| compound | space group | case | lab value | method | remark | result |
|---|---|---|---|---|---|---|
| RbGdHf2O6 | Cmc2_1 | - | - | derived from displacements and Berry phases for the dielectric response (r²SCAN) | - | average polar-mode frequency ⟨ω⟩ 227 cm-1 |
| ZnCoAlO4 | Imma | - | - | r2SCAN | - | ion-clamped dielectric constant (r²SCAN) 4.70 |
| Dy12Pb3SnB4 | Im-3m | - | - | r2SCAN | - | volume 25.2 Å³/atom |
| K6Na6WO6 | R-3 | - | - | r2SCAN | - | minimum plasma energy over polarizations 1.14 eV; intermediate-to-maximum principal plasma frequency ratio 1; solar absorptance αs (flat surface) 60 %; visible light transmittance of a film 10 nm thick 83 %; plasmonic figure of merit −ε′/ε″ at 633 nm 0.69; spectral reflectance at 633 nm 43 % |
| LiZr3N4 | Pm-3m | - | - | r2SCAN | - | 300 K resistivity of 8-nm-wide square nanowires calculated with the r²SCAN functional 30.5 μΩ·cm |
| MgGeN2 | I-42d | - | MgGeN2 (Pna21): band gap = 4.28 eV (film, optical transmittance) | G0W0 with spin-orbit coupling | - | calculated energy gap 4.43 eV |
| Gd2Po4O11 | C2/c | - | - | r2SCAN | with spin-orbit coupling | formation energy with respect to competing phases 35 meV per atom |
| TiTaO4(010) slab | Cmmm | - | - | r2SCAN | - | electron work function 4.16 eV |
| pyrite-type RuO2 | - | - | RuO2 (P42/mnm): cohesive energy = 5.02 eV per atom (heats of formation); RuO2 (tetragonal, P42/mnm): density = 6970 kg/m³ (298 K) | r2SCAN | - | theoretical density 7.76 g/cm^3; formation energy with respect to competing phases 74 meV per atom; cohesive energy of the solid 5.11 eV atom⁻¹; Fermi-level density of states 0.41 per eV per atom |
| Y2SbO4(AsO4) | P2/c | (010) surface | - | r2SCAN | - | surface formation energy 0.91 J/m2 |
| SrAgAs | P63/mmc | - | - | r²SCAN+rVV10 | - | theoretical density 6.12 g/cm^3; formation energy with respect to competing phases -61 meV per atom; cohesive energy of the solid 3.64 eV atom⁻¹ |
| GaSiAsSe | P-6m2 | - | - | HSE06 | - | calculated Eg^dir 1.77 eV |
| CaMnB4 | Pbam | - | - | r2SCAN | - | volume 9.7 Å³/atom |
| CsIn3S5 | P2_1/c | - | - | HSE06 | - | calculated energy gap 3.04 eV |
| B4As3P | P-43m | - | - | HSE06 | - | calculated energy gap 1.82 eV |
| RbBaSb | P6_3/mmc | - | - | r2SCAN | - | ion-clamped dielectric constant (r²SCAN) 7.68 |